Computed values

We ran GGA-PBE on AgV₂O₄ (I4₁/amd) (NM calculation) and found that its ΔE with respect to the FM-initialized state is 262.9 meV per V atom.

We ran GFN1-xTB (tight binding) on h-boron nitride (-4.5% biaxial strain parallel to (0001), zero out-of-plane strain) (remark: doubtful) and found that its hole effective mass mh* harmonically averaged over directions is 1.141 mₑ.

When Ga₃ScO₆ (Cm) is calculated with r²SCAN, the lattice parameter a is 11.17 Å, the unit cell dimension b is 3.056 Å, the c-axis lattice parameter is 6.478 Å, the crystal density is 5.464 g/cm^3, the mean nearest-neighbour (NN) spacing is 1.922 Å and the conventional unit-cell parameter β is 105.8 deg.

When ordered Mg₀.₅Zn₀.₅O (P-6m2) (-2.25% (10-10) biaxial strain) is calculated with GW (G0W0@PBE), the theoretical band gap Eg is 2.95 eV. Measurements on Mg0.5Zn0.5O (alloy) find a band gap of 4.5 eV (film).

We ran rev-vdW-DF2 on InAlB2N4 (P-6m2) (on the lattice of GaAlB2N4) and found that its mean nearest-neighbour (NN) spacing is 1.681 Å and its mean In-site bond distance (CN = 3) is 1.681 Å.

When Fe₃MnB₄ (Pm) is calculated with r²SCAN (remark: doubtful: it includes the strain energy of another functional's geometry), the formation energy per atom is -0.29 eV atom⁻¹.

When K2MnCoF6 (P4/mmm) (+2.4% uniaxial strain along [100]) is calculated with HSE (remark: not the ground state), the maximum spin magnetic moment on a single atom is 4.173 μ_B.

When AgCoO2 (R-3m) (+4.5% shear strain between [0001] and [11-20]) is calculated with PET-OMat-S+D3(BJ) (machine-learned potential), the E_strain is 1.451 meV per atom and the tangential stress is 1.164 GPa.

When NbBiSr₂O₆ (Amm2) is calculated with r²SCAN, the crystal density is 4.129 g/cm^3, the mean nearest-neighbour (NN) spacing is 2.027 Å, the lattice parameter a is 7.739 Å, the unit cell dimension b is 6.125 Å, the c-axis lattice parameter is 9.724 Å and the mean Sr-site bond distance (CN = 3) is 2.474 Å.

When MnLaAsO (P4/nmm) (at 4 GPa) is calculated with HSE, the theoretical minimum direct band gap is 1.659 eV and the maximum spin magnetic moment on a single atom is 3.879 μ_B. Experimentally, MnLaAsO (ZrCuSiAs type, P4/nmm) at ambient pressure has a band gap of 1.1 eV (approximate value) and an ordered moment of 3.34 μB (for Mn, neutron scattering).

When NbLaBa₂O₆ (C2/m) is calculated with r²SCAN, the minimum optical phonon frequency ω_min at the Γ point (imaginary modes negative) is 64.33 1/cm.

When K₃Cl₂I (P-6m2) is calculated with LDA, the conduction-band effective mass is 0.40 mₑ.

When Sr2ZrNbO6 (P4/mmm) is calculated with LDA (remark: doubtful: it includes the strain energy of another functional's geometry), the formation energy per atom is -3.51 eV atom⁻¹.

We ran GGA-PBE on ordered Cs₀.₅Rb₀.₅MgBr₃ (P-6m2) and found that its crystal density is 3.626 g/cm^3, its mean nearest-neighbour (NN) spacing is 2.927 Å, its lattice parameter a is 7.735 Å, its c-axis lattice parameter is 6.597 Å and its mean Br-site bond distance (CN = 2) is 2.692 Å.

When zirconium cobalt hydride (Cmcm) (shear strain of +2.25% between the [001] and [010] directions) is calculated with GGA-PBE, the near-Fermi-level density of states (DOS, window half-width ≈ 0.2 eV) is 0.370 states/eV per atom, the degree of spin polarisation around EF is 1.19 %, the maximum spin magnetic moment on a single atom is 0.653 μ_B, the E_strain is 0.841 meV per atom and the tangential stress is 1.504 GPa.

We ran LDA on HCl (I4mm) (at 3 GPa) and found that its hole effective mass mh* harmonically averaged over directions is 0.850 mₑ.

When GaAl3P2As2 (Pm) (+2.4% uniaxial strain along [001]) is calculated with GGA-PBEsol (remark: without LO-TO splitting), the ω_max(Γ) is 406 1/cm.

We ran GGA-PBEsol on a sheet of cadmium oxide (keeping the SnO lattice) and found that its IP is 5.47 eV.

We ran LDA on ordered GaTe₀.₅Se₀.₅ (P-6m2) (-1.2% (0001) biaxial strain) and found that its E_strain is 2.427 meV per atom and its avg. in-plane stress (+ = tension) is -1.267 GPa.

We ran PET-OMat-S (machine-learned potential) on Fe₄YLu (F-43m) and found that its aggregate compressional wave velocity VP is 3.824 km s⁻¹, its transverse elastic wave velocity in the polycrystal is 2.245 km s⁻¹ and its Debye temperature (elastic) is 297.9 K.

When FeCoNi (Pmm2) is calculated with EAM (force field), the minimum optical phonon frequency ω_min at the Γ point (imaginary modes negative) is 62.02 1/cm.

We ran GGA-PBEsol on Ga₂InLuO₆ (P-3m1) and found that its V/N is 11.6 Å³ per atom.

When VMo₂WS₈ (Pmm2) (-2.25% biaxial strain parallel to (100), zero out-of-plane strain) is calculated with PBE+D3(BJ), the theoretical band gap Eg is 0.00 eV.

We ran LDA on silicon diselenide (P3₁21) and found that its V/N is 24.0 Å³ per atom. In experiments on SiSe2 (Ibam), the volume is 28.28 Å³/atom (diffraction).